| crystal | symmetry | case | theory | remark | result | measured |
|---|---|---|---|---|---|---|
| EuZnSiSe4 | Ama2 | +0.5% biaxial strain in the (010) plane | DFT (LDA) | - | maximum distance from Si to its first-shell neighbors 2.313 Å; lattice strain perpendicular to the (010) planes -0.253 % | - |
| ordered Sc0.5In0.5N | R-3m | at 8 GPa | DFT-PBEsol | - | static εr 35 | - |
| MnAl | Pm-3m | - | DFT-PBE | - | atomic volume 13 A^3/atom | - |
| LuAl3C3 | P63/mmc | - | DFT-HSE06 | - | computed band gap 0.7 eV | - |
| Ge3Si | P-6m2 | - | DFT-PBE | - | softest optical mode frequency at q = 0 (negative if unstable) 50.24 cm-1 | - |
| InSe | - | two-dimensional structure | DFT-r2SCAN | - | IP 5.7 eV | - |
| Ga3Al2As3Sb2 | I-4m2 | at 6 GPa | DFT-PBEsol | - | computed minimum vertical band gap 0.533 eV | - |
| HfTi2N3 | P-3m1 | -1% uniaxial strain along [0001] | DFT-PBEsol | - | atomic volume 10 A^3/atom | - |
| CeRhIn5 | P4/mmm | -2.4% biaxial strain in the (001) plane | DFT-PBE | - | average DOS within approximately ±0.2 eV of the Fermi level 0.973 states/eV per atom; degree of spin polarisation around EF 48.54 %; maximum local spin moment 0.691 μB; strain-induced change in total energy 11.80 meV atom⁻¹; direction-averaged in-plane stress σip (positive for tension) -3.294 GPa | unstrained CeRhIn5 (tetragonal HoCoGa5-type, P4/mmm): ordered moment = 0.54 μB (single crystal, for Ce, 1.5 K, unpolarized single-crystal neutron diffraction) |
| Hf2Zr3CN4 | R-3m | - | DFT-r2SCAN | - | atomic volume 12 A^3/atom | - |
| Sr2CoMnO5 | P4/mmm | +2.4% uniaxial strain along [001], other dimensions held | revPBE | - | magnetization M 0.7 Bohr magnetons per atom | - |
| Li6S2HCl | C2 | - | DFT-PBEsol | - | computed band gap 3.1 eV | - |
| KAgMnS2 | I-4m2 | - | PW91 | not the ground state | magnetization M 1.0 Bohr magnetons per atom | - |
| ordered AlP0.25As0.75 | R3m | -3% biaxial strain in the (0001) plane | DFT (LDA) | - | atomic volume 21 A^3/atom | - |
| Ti5NbC3N3 | Cm | -2.4% uniaxial strain along [100] | DFT-r2SCAN | - | computed band gap 0.0 eV | - |
| K2RuCl3Br3 | R3m | +1% biaxial strain in the (0001) plane | DFT-PBE | - | lattice strain perpendicular to the (0001) planes -0.701 % | - |
| HfSnO4 | P-4m2 | - | DFT-PBEsol | - | computed band gap 1.9 eV | - |
| Rb2CaH4 | I4/mmm | -2% biaxial strain in the (110) plane | DFT-PBEsol | - | atomic volume 20 A^3/atom | unstrained Rb2CaH4 (I4/mmm): volume = 21.43 Å³/atom (diffraction) |
| BaPbSn2O6 | P4/mmm | +1.6% biaxial strain in the (001) plane | DFT-PBE | doubtful | mh* (harmonic average over directions) 1.242 mₑ; strain-induced change in total energy 5.808 meV atom⁻¹ | - |
| AgAuTcCl6 | R3 | - | optB88-vdW | - | atomic volume 23 A^3/atom | - |
| InBPAs | Pm | - | MACE-MPA-0 (machine-learned potential) | - | atomic volume 19 A^3/atom | - |
| SrGa2Zn2 | Imm2 | - | DFT-PBE | - | average DOS within approximately ±0.2 eV of the Fermi level 0.354 states/eV per atom | - |
| CaZn2Cu3 | Cmmm | +3% uniaxial strain along [100], other dimensions held | DFT-r2SCAN | - | uniaxial stress (tension positive) 3.188 GPa | - |
| SnSi5 | Imm2 | at 1.5 GPa | DFT-PBEsol | - | computed minimum vertical band gap 0.453 eV | - |
| MgScTe2I | I-4m2 | - | GW (G0W0@PBE) | - | computed minimum vertical band gap 2.021 eV | - |
| ordered Cd0.5Zn0.5F2 | - | two-dimensional structure, +1.2% uniaxial strain along a shortest lattice vector | PBE+SOC | - | electron affinity χ 4.7 eV | - |
| MoNi2Al | Fm-3m | - | DFT-PBEsol | - | mass per unit volume 8.004 g/cm³; average nearest-neighbor distance ⟨dNN⟩ 2.530 Å; a-axis lattice constant 5.842 Å; average of the 8 shortest interatomic distances from the Mo site 2.530 Å | - |
| Li2H6SeSO10 | P1 | +1.6% biaxial strain in the (010) plane | DFT-PBEsol | - | computed band gap 4.1 eV | - |
| ScGa3O6 | Cm | - | DFT (LDA) | - | atomic volume 11 A^3/atom | - |
| SrCoSeO2 | P4/mmm | - | DFT-PBEsol | doubtful: it includes the strain energy of another functional's geometry | formation energy -1.0 eV per atom | - |
| Ta2WMo3C6 | Cm | +3% uniaxial strain along [001] | DFT-PBE | - | atomic volume 11 A^3/atom | - |
| SrAl2ZrO6 | I-42m | at 5 GPa | HSE06@PBE | - | computed band gap 4.7 eV | - |